According to PBE, monoclinic LiMoO8P2 (space group P2_1/c, No. 14) (uniaxial strain ∥ [100]: -4.5%, transverse dimensions constant) has a total magnetic moment per atom of 0.08 μ_B/atom.

According to PBEsol, YFeNi4Se8 (space group F-43m) (at 1.5 GPa) has a total magnetic moment per atom of 0.01 μ_B/atom.

At the WC level, cubic perovskite potassium manganese fluoride (space group Pm-3m, No. 221) shows a total magnetic moment per atom of 0.00 μ_B/atom.

At the PBEsol level, trigonal ClMn2P (space group P3m1, No. 156) (alternating spin-up and spin-down (0001) planes) (remark: doubtful) shows a total magnetic moment per atom of 0.49 μ_B/atom.

At the PBE+U level, orthorhombic F7HfInMn (space group Cmcm, No. 63) shows a total magnetic moment per atom of 0.50 μ_B/atom.

At the vdW-DF-cx level, trigonal S4SbV (space group P3m1, No. 156) (biaxially strained by -3% in the (0001) plane) shows a total magnetic moment per atom of 0.15 μ_B/atom.

According to PW91, antiperovskite Mn3ZnC (space group Pm-3m) has a total magnetic moment per atom of 1.36 μ_B/atom. When it is measured, the saturation moment per atom is 0.942 μB (cubic perovskite, ferromagnetic cubic phase, extrapolated from 231 K).

At the PBE+U level, trigonal AgCrF6Mg (space group P321, No. 150) shows a total magnetic moment per atom of 0.33 μ_B/atom.

At the LDA level, Re2S3Te (space group P3m1) shows a total magnetic moment per atom of 0.00 μ_B/atom.

At the revTPSS level, orthorhombic vanadium dioxide (VO2) (space group Pmc2_1, No. 26) (remark: not the ground state) shows a total magnetic moment per atom of 0.00 μ_B/atom.

At the WC level, MnFe (space group Pm-3m) shows a total magnetic moment per atom of 1.50 μ_B/atom.

At the optB88-vdW level, tetragonal Fe2PdPt (space group P4/mmm, No. 123) shows a total magnetic moment per atom of 1.67 μ_B/atom.

According to PBE, rhombohedral manganese orthotellurate (Mn3TeO6) (space group R-3, No. 148) ((0001) in-plane biaxial strain of +2%, no out-of-plane cell relaxation) (remark: not the ground state) has a total magnetic moment per atom of 1.50 μ_B/atom.

At the PBE+D3(BJ) level, tetragonal BrFe2P (space group P4mm, No. 99) (alternating spin-up and spin-down (100) planes) shows a total magnetic moment per atom of 0.17 μ_B/atom.

At the PBEsol level, LaFeO3 (space group Pm-3m) shows a total magnetic moment per atom of 0.54 μ_B/atom. Experimentally, LaFeO3 (orthorhombic perovskite, Pnma) has a saturation moment per atom of 0.0088 μB (single crystal, in a saturating field, weak ferromagnetic moment of canted antiferromagnet).

According to HSEsol, VSnTe4 (space group P2/m) has a total magnetic moment per atom of 0.00 μ_B/atom.

According to MS2, HfWTi2O8 (space group Cmm2) has a total magnetic moment per atom of 0.17 μ_B/atom.

According to RPBE, V2RuFe (space group P4/mmm) has a total magnetic moment per atom of 0.32 μ_B/atom.

At the PBE level, VCr3N4 (space group Pmmm) (remark: not the ground state; doubtful) shows a total magnetic moment per atom of 0.84 μ_B/atom.

According to PBEsol, hexagonal Ba2CuS3 (space group P-6, No. 174) (at a pressure of 6 GPa) has a total magnetic moment per atom of 0.00 μ_B/atom.

According to LDA, tetragonal CoO6Pb2Re (space group I4/m, No. 87) has a total magnetic moment per atom of 0.25 μ_B/atom.

According to LAK, Heusler Co2MnSi has a total magnetic moment per atom of 1.25 μ_B/atom. In experiments on it, the saturation moment per atom is 1.27 μB (full-Heusler, bulk).

According to LDA, α-O5SV (space group P4/n, No. 85) (FM state) has a total magnetic moment per atom of 0.14 μ_B/atom.

According to PBEsol, Bi2RuScO6 (space group R3) (on the lattice of Bi2RuFeO6) has a total magnetic moment per atom of 0.10 μ_B/atom.

According to r2SCAN, orthorhombic LiMnO4V (space group Cmcm, No. 63) has a total magnetic moment per atom of 0.00 μ_B/atom.

At the HSEsol level, cubic cesium manganese fluoride (space group Pm-3m, No. 221) shows a total magnetic moment per atom of 0.00 μ_B/atom.

At the SCAN level, KCu3VS4 (space group P-43m) shows a total magnetic moment per atom of 0.11 μ_B/atom.

At the PBE level, tetragonal Al2CoNi (space group P4/mmm, No. 123) (in the RuCoAl2 lattice) shows a total magnetic moment per atom of 0.15 μ_B/atom.

According to WC, L10 iron platinum (space group P4/mmm, No. 123) has a total magnetic moment per atom of 1.60 μ_B/atom. In the lab, it shows a net moment of 1.7 μB/atom.

At the PBE level, hexagonal AsFePt (space group P-62m, No. 189) ((0001) in-plane biaxial strain of -3.6%, no out-of-plane cell relaxation) shows a total magnetic moment per atom of 0.84 μ_B/atom.

At the PBE level, cubic Cs3F6Mo (space group Fm-3m, No. 225) (at a pressure of 15 GPa) shows a total magnetic moment per atom of 0.30 μ_B/atom.

According to LDA, Heusler AlFe2Mn (space group Fm-3m, No. 225) (remark: not the ground state) has a total magnetic moment per atom of 0.50 μ_B/atom. Experimentally, it has a saturation moment per atom of 0.395 μB (magnetization).